First-principles data

Calculations on Pb3SnSe2Te2 (space group #160) with DFT (r2SCAN) yield a volume of 31.5 Å³/atom.
Calculations on SrRuTeO6 (space group #149) with N12 yield a volume of 14.0 Å³/atom.
Experiment gives LiNbO3 (R-3c) a volume of 10.29 Å³/atom (diffraction). With mBEEF, we obtain for paraelectric lithium metaniobate (space group #167) a volume of 10.5 Å³/atom.
With DFT (r2SCAN), we obtain for SrNiPdSi (space group #187) a volume of 19.8 Å³/atom.
With DFT-PBEsol, we obtain for Fe7Pt2Co5 (space group P4/mmm) a volume of 11.7 Å³/atom.
Calculations on Sn9Si2C (space group #156) with MS-PBEl yield a volume of 29.4 Å³/atom.
Calculations on NaZrPO5 (space group C2/c) (+3.6% biaxial strain in the (001) plane) with DFT-PBEsol yield a volume of 13.4 Å³/atom.
With rev-vdW-DF2, we obtain for Sn3S2Te4 (space group #156) (+4.5% uniaxial deformation along [11-20]) a volume of 28.0 Å³/atom.